First-principles data

## TiVCo2As2 in P-4m2
PET-OMat-S (machine-learned potential) results
V/N: 14.4 Å³ per atom

## Mo2Ru2CoIrSi6 in Fmm2
r²SCAN results
calculated density: 7.441 g/cm³
mean nearest-neighbor separation: 2.385 Å
unit-cell parameter a: 7.946 Å
unit-cell parameter b: 8.036 Å
cell length c: 11.38 Å
mean interatomic distance between cobalt and its 8 nearest neighbouring atoms: 2.361 Å

## HfMoTi2S8 in P3m1
r2SCAN+rVV10 results
heat of formation: -1.42 eV atom⁻¹

## B3 beryllium monosulfide, biaxially strained by -1% in the (111) plane
r²SCAN results
computed bandgap: 3.53 eV
experimental value: unstrained BeS (F-43m): band gap = 5.5 eV

## K2MgZrS4 in P2/m
r²SCAN results
lowest ω_opt(Γ) (< 0 if imaginary): 78.40 cm^-1

## CaAgSbO4 in I-4
MACE-MPA-0 (machine-learned potential) results
remark: doubtful: it relaxed to a cell whose proportions differ from the given one's by over 8%
lowest ω_opt(Γ) (< 0 if imaginary): 44.41 cm^-1

## VPd2Ag in P4/mmm
vdW-DF-C09 results
DOS within ~0.2 eV of EF: 0.850 states/eV per atom
mean Fermi velocity ⟨vF⟩: 3.924 10⁵ m/s

## Cd4Co in I4/m, +1.5% biaxial strain in the (001) plane
HSEsol results
V/N: 18.3 Å³ per atom

## La3SbBiAs in C2/c
r2SCAN+SOC results
DOS within ~0.4 eV of EF: 0.161 states/eV per atom

## PdSnS2 in R-3m
HSE06 results
remark: without LO-TO splitting
highest phonon wavenumber at q = 0 (without LO–TO splitting): 250 cm^-1

## Ru3Ir2Ag in P3m1
PBEsol results
V/N: 14.1 Å³ per atom

## Mg2CuAlSe4 in I-42m, +3% biaxial strain in the (100) plane
SOGGA results
strain energy: 6.655 meV atom⁻¹
average of the two in-plane principal stresses (tension taken as positive): 1.498 GPa

## AgPt2Zn in I-4m2, same cell size and shape as RhPt2Zn
r²SCAN results
product of resistivity and electron mean free path in the ab plane: 12.55 10⁻¹⁶ Ω m²
ρ × λ parallel to the c axis: 8.163 10⁻¹⁶ Ω m²

## CuInSn in P4/nmm
LDA results
computed bandgap: 0.00 eV

## Cu2Ge3O8 in C2/m
LDA+U+SOC results
remark: not the ground state
net magnetic moment μ: 0.15 Bohr magnetons per atom

## BaO3 in Aea2
LDA results
heat of formation: -1.68 eV atom⁻¹

## CdHgMg4S6 in P3m1
r2SCANh results
computed bandgap: 2.15 eV

## ordered Mg0.5Zn0.5Ag in Fm-3m
PET-MAD-S 1.6 (machine-learned potential) results
V/N: 16.5 Å³ per atom
experimental value: volume = 16.78 Å³/atom (diffraction)

## BaAlCuAs2 in I-4m2
PBEsol results
bulk modulus B: 63 GPa

## Hf2Zr2P in P-3m1
LDA results
computed bandgap: 0.00 eV

## Sn2PtS3Se3 in Cm
r2SCAN+rVV10 results
remark: without LO-TO splitting
highest phonon wavenumber at q = 0 (without LO–TO splitting): 329 cm^-1

## RbAgMgCl4 in I4mm, same cell size and shape as RbKMgCl4
DD-r2SCANH results
computed bandgap: 6.05 eV

## δ′-niobium(III) nitride in P63/mmc
PET-OMAD-S (machine-learned potential) results
V/N: 10.4 Å³ per atom
experimental value: volume = 10.55 Å³/atom (diffraction)

## NaSbSe2 in R-3m
HSE06 results
computed bandgap: 1.13 eV
experimental value: NaSbSe2 (Fm-3m): band gap = 1.3 eV (298 K, approximate)